| crystal | space group | system | functional | remark | net magnetization [μB/atom] | experiment |
|---|---|---|---|---|---|---|
| L12 Pt3Fe | - | - | PW91 | not the ground state | 1.05 | Fe0.25Pt0.75 (alloy, Fm-3m): saturation moment per atom = 0.94 μB (4.2 K, magnetization) |
| NbNiSi | No. 216 | on the lattice of MoNiSi | PBEsol | - | 0.00 | - |
| FePtNi2 | No. 51 | -2.4% uniaxial strain along [100] | PBEsol | - | 1.16 | - |
| LaNi3B4O12 | No. 155 | - | PBEsol | - | 0.15 | - |
| ZnCdNi4O8 | No. 216 | - | PBEsol | - | 0.28 | - |
| Mn2CoNiP2 | R3m | at 6 GPa | PBEsol | - | 1.17 | - |
| Fe2Co | No. 69 | - | PBEsol | - | 2.22 | - |
| fcc nickel | - | - | PBE | - | 0.64 | saturation moment per atom = 0.606 μB (fcc, 0 K) |
| diiron silicide | No. 194 | - | optB88-vdW | - | 1.03 | - |
| MnFe2Co2 | Fmmm | - | PBE | - | 1.79 | - |
| Mn2SeTe | No. 156 | on the lattice of Zn2SeTe | PBEsol | - | 2.36 | - |
| MnRuCo2Pb2 | No. 164 | - | PBEsol | - | 0.92 | - |
| Ru3Co2Ni | P4/mmm | - | LDA | - | 0.52 | - |
| GeCr2SiSe6 | No. 146 | - | r2SCAN+rVV10 | - | 0.60 | - |
| FeCo2Pt | Cm | +1.5% uniaxial strain along [001] | r2SCAN | - | 1.80 | - |
| Co3Cu2 | P-3m1 | +3.6% uniaxial strain along [0001] | LDA | - | 0.93 | - |
| Mn2AuAl | No. 47 | - | LDA | - | 1.38 | - |
| CoSbO4 | No. 119 | -0.8% biaxial strain in the (100) plane | LDA | doubtful | 0.11 | - |
| MnSeO5 | No. 15 | - | r2SCAN | - | 0.43 | - |
| nickel hexathiohypodiphosphate | No. 12 | - | PBEsol+U | - | 0.00 | - |
| NiSnO3 | R-3 | - | PBE | - | 0.40 | - |
| NiVMoO7 | No. 2 | - | PBE+U | - | 0.30 | - |
| VSn3S7Se | P3m1 | - | r2SCAN+rVV10 | - | 0.08 | - |
| Heusler TmAg2In | - | - | PW91 | - | 0.34 | - |
| NdIr3B2 | No. 191 | - | SCAN | - | 0.55 | - |
| Cu2Sc3GaO8 | R-3m | - | PBE | - | 0.14 | - |
| Sr2CdOsO6 | No. 225 | - | PBE | - | 0.20 | - |
| Ba2LaFe3O9 | P-3m1 | +2% uniaxial strain along [11-20], other dimensions held | LDA | - | 0.64 | - |
| Ta3Mn3Sn2 | No. 187 | - | AM05 | - | 0.62 | - |
| NiAs-type manganese monoantimonide | - | - | PBEsol | - | 1.38 | saturation moment per atom = 1.75 μB (NiAs type, extrapolated to 0 K) |
| vanadium(III) nitride | No. 225 | on the lattice of NbN | PBEsol+SOC | - | 0.32 | - |
| TiV3O8 | No. 10 | at 10 GPa | rSCAN | - | 0.25 | - |